Crystal & Symmetry & Theory & Remark & Result & expt. \\
\hline
Sn$_{2}$LiAs$_{2}$ & R$\bar{3}$m, No. 166 & DFT (PBEsol) & - & V/N 23 Å3/atom & - \\
Ti$_{5}$Sr$_{2}$Ba$_{3}$O$_{15}$ & C2/m, No. 12 & HSE06 hybrid DFT & - & V/N 12 Å3/atom & - \\
uranium tetraboride & P4/mbm, No. 127 & AM05 & - & total magnetic moment per atom 0.0 μB/atom & - \\
Ba4Ge3S9Cl2 & P63 & revPBE+D3 & - & formation energy from the elements -1.5 eV/atom & - \\
SrCd2Sb2 & P-3m1 & DFT-LDA & - & formation energy from the elements -0.5 eV/atom & - \\
Tl2SeO4 & Pnma & HSE06, corrected for spin-orbit coupling & it relaxed far from the starting structure & computed band gap E$_{g}$ 4.5 eV & - \\
PbO-type iron(II) selenide & - & OFR2 & in its own antiferromagnetic order & total magnetic moment per atom 0.0 μB/atom & - \\
lanthanum zirconate pyrochlore & - & vdW-DF-cx & - & V/N 14 Å3/atom & volume 14.26 Å³/atom (diffraction) \\
WOCl4 & I4 & revPBE & - & ω$_{max}$(Γ) with LO-TO splitting 1012 cm-1 & - \\
Mg2Si & Fm-3m & HSE06+D3 & - & bulk elastic modulus 64 GPa & bulk modulus 55 GPa \\
kamiokite (Mo$_{3}$Fe$_{2}$O$_{8}$) & - & vdW-DF-cx & - & V/N 11 Å3/atom & volume 11.20 Å³/atom (diffraction) \\
A15 IrNb$_{3}$ & - & optB86b-vdW & - & total magnetic moment per atom 0.0 μB/atom & - \\